L12 LaPd3 (Pm-3m) / revPBE / ΔHf -0.79 eV atom⁻¹
Bi₂MoO₆ (No. 14) / HSE06+D3 (remark: D3 may have made this false) / ΔHf -1.58 eV atom⁻¹
2H-tin disulfide (No. 164) / revPBE+D3 / ΔHf -0.48 eV atom⁻¹ [observed: formation enthalpy -153.6 kJ/mol (hexagonal, 298.15 K)]
Nd10OSe14 (I41/acd) / BEEF-vdW / ΔHf -2.00 eV atom⁻¹
malayaite (CaO₅SiSn) / BEEF-vdW / ΔHf -2.52 eV atom⁻¹
L12 Pt₃Tm / SCAN / ΔHf -1.23 eV atom⁻¹ [observed: formation enthalpy -364.4 kJ/mol (powder, direct synthesis calorimetry)]
C15 TaV₂ (No. 227) / AM05 / ΔHf -0.11 eV atom⁻¹
hexagonal niobium disilicide / revPBE+D3 / ΔHf -0.77 eV atom⁻¹ [observed: formation enthalpy -138.2 kJ/mol]